Simulation summary

Q: What does r2SCAN meta-GGA give for La3B3N (C2/m)?
A: The heat of formation is -0.60 eV atom⁻¹.

Task: estimate the a hybrid's calculation of manganese's light (HSE06 ΔSCF on r2SCAN+U's structure, scaled to measurement) result for CdLaNbO6Sr (P21, no. 4).
Answer: emission energy Eem of Mn²⁺ 1.82 eV

Q: What does r2SCANh give for CoO4V (Cmcm, no. 63)?
A: The calculated band gap is 2.44 eV.

Q: What does r2SCAN meta-GGA give for B3F12Y (P63/m, no. 176)?
A: The heat of formation is -3.42 eV atom⁻¹.

Task: estimate the r2SCAN+U result for a (100) slab of AgFeO8W2 (P2/c, no. 13) (on: cation).
Answer: H2O adsorption energy at a metal or metalloid cation site -0.82 eV, NH3 adsorption energy at a metal or metalloid cation site -1.08 eV and relative energy of adsorption ΔEad(H2O) − ΔEad(NH3) at a surface metal or metalloid ion 0.26 eV

Q: What does r2SCAN+rVV10 give for MoO3-II (P21/m, no. 11)?
A: The net magnetization is 0.00 μB/atom.

Q: What does G0W0 with spin-orbit coupling give for Ca2Cs7H11 (I4/mmm, no. 139)?
A: The calculated band gap is 5.01 eV.

Q: What does r2SCAN+rVV10 give for CaF4Hg (P4/mmm, no. 123)?
A: The average volume per atom is 13.7 Å3/atom.

Q: What does r2SCAN meta-GGA give for YHfAu6 (P4mm)?
A: The average volume per atom is 19.1 Å3/atom.

Q: What does r2SCAN+rVV10 give for As3KO12Pb4 (P63, no. 173)?
A: The average volume per atom is 16.1 Å3/atom.

Task: estimate the r2SCAN meta-GGA result for Hf2Te (P63/mmc, no. 194).
Answer: modulus of elasticity in shear 66 GPa and modulus of elasticity 165 GPa

Q: What does band alignment in G0W0 (on r2SCAN's bands) give for a (001) slab of scheelite-type AsHoO4 (remark: 4f levels left out)?
A: The ionization energy (G0W0) is 9.43 eV and the one-shot GW electron affinity at the most stable facet is 2.38 eV.

Q: What does r2SCAN+rVV10 give for Ba3Pb6Te2Se7 (P-31m)?
A: The modulus of elasticity in shear is 25 GPa and the modulus of elasticity is 64 GPa.

Task: estimate the r2SCAN meta-GGA result for CaNiSb (F-43m).
Answer: modulus of elasticity in shear 26 GPa and modulus of elasticity 69 GPa

Q: What does r2SCAN+rVV10 give for Ca2MgSe2Te (Immm, no. 71)?
A: The calculated band gap is 2.14 eV.

Q: What does r2SCAN meta-GGA give for a (0001) slab of CO2Zr6 (P-31m, no. 162)?
A: The r²SCAN ΔE_ads(H) is -1.01 eV.

Task: estimate the r2SCAN+rVV10 result for B4Mg2Na2Tb3 (P-3m1, no. 164).
Answer: heat of formation -0.32 eV atom⁻¹

Task: estimate the r2SCAN+rVV10 result for In2PtSe2Te2 (P-3m1, no. 164).
Answer: average volume per atom 28.5 Å3/atom

Q: What does r2SCAN+D4 give for Bi2SSe2 (R-3m, no. 166)?
A: The theoretical density is 7.13 g cm⁻³ and the ΔE vs. competing phases is -2 meV per atom.

Task: estimate the r2SCAN meta-GGA result for Au3Cu6Ge (P21/m, no. 11).
Answer: B0 149 GPa

Task: estimate the r2SCAN meta-GGA result for LiAlC (Fddd) (no spin).
Answer: heat of formation -0.19 eV atom⁻¹

Q: What does r2SCAN meta-GGA give for a (111) slab of Cu3Au-type CdPt3?
A: The surface energy is 1.36 J/m².

Task: estimate the r2SCAN meta-GGA result for Pd5RhTe4 (P1, no. 1).
Answer: B0 92 GPa

Q: What does r2SCAN+rVV10 give for Pb2TiO6 (Pbcn)?
A: The B0 is 154 GPa.

Task: estimate the r2SCAN+rVV10 result for AgInSnSe2S2 (Imma).
Answer: net magnetization 0.00 μB/atom

Task: estimate the r2SCAN+rVV10 result for SrGe3 (R-3m).
Answer: theoretical density 5.16 g cm⁻³, ΔE vs. competing phases 36 meV per atom, atomisation energy per atom 3.94 eV atom⁻¹ and density of states at the Fermi level 0.08 per eV per atom

Q: What does r2SCAN meta-GGA give for a (100) slab of HfN4Ti3 (I4/mmm, no. 139)?
A: The r²SCAN ΔE_ads(H) is -0.37 eV, the r²SCAN ΔE_ads(S) is -1.37 eV and the E_ads(H) − E_ads(S) (r2SCAN) is 1.00 eV.

Task: estimate the r2SCAN meta-GGA result for a (013) slab of Al3Fe3Si2 (Pnna, no. 52).
Answer: non-dissociative NH3 adsorption energy with the r2SCAN functional -1.06 eV

Task: estimate the r2SCAN meta-GGA result for a dilute O impurity in HfNSc (R3m, no. 160).
Answer: enthalpy of solution of O substituting for N -6.99 eV, heat of solution of oxygen on the nitrogen sublattice at the solubility limit 0.01 eV and O_N defect relaxation volume ΔV_rel -1.7 Å3

Task: estimate the r2SCAN meta-GGA result for BeH4K2 (Pnma, no. 62).
Answer: modulus of elasticity in shear 15 GPa and modulus of elasticity 36 GPa

Task: estimate the r2SCAN meta-GGA result for a (113) slab of AlRu4Si2Ti (P4/mmm, no. 123).
Answer: E_vac − EF 4.57 eV

Q: What does the single-layer tool (HSE06, on r2SCAN+D4's structure) give for BiSSbSe2 (P-6m2, no. 187) (orbitals: Bi S Sb Se)?
A: The free-standing single-layer band gap calculated with the HSE06 hybrid functional is 1.22 eV.